First-principles data

Hf₄SnAsN₂ [#187] / r²SCAN / imaginary dielectric function ε2 (interband only) at 0.5 eV 52 / imaginary dielectric function ε2 (interband only) at 0.75 eV 44 / imaginary dielectric function ε2 (interband only) at 1 eV 28 / imaginary dielectric function ε2 (interband only) at 1.25 eV 23 / imaginary dielectric function ε2 (interband only) at 1.5 eV 26 / imaginary dielectric function ε2 (interband only) at 2 eV 21
CaV2O4 [Fddd] / r2SCAN+U / E_f -2.73 eV/atom
Cu₆ZnSi [#187] / r²SCAN / unscreened plasma energy of the conduction electrons 6.99 eV / minimum unscreened ħω_p over polarizations 6.37 eV / energy of the lowest-lying plasmon 14.00 eV / negative of the ratio of the real to the imaginary part of the permittivity at 633 nm 1.6 / solar absorptance αs (opaque) 25 % / T_lum (film thickness 10 nm) 36 %
K₂Ni₃S₄ [#70] / r²SCAN / average volume per atom 20.9 Å³ per atom; vs lab value: volume = 20.80 Å³/atom (diffraction)